When CdLi2STe in P3m1 is calculated with HSE06, the computed bandgap energy is 2.4 eV. We ran DSH on α-PbO2-type tin dioxide and found that its computed bandgap energy is 4.0 eV. When SnO2 (Pbcn) is measured, the band gap is 3.74 eV (film, optical transmission).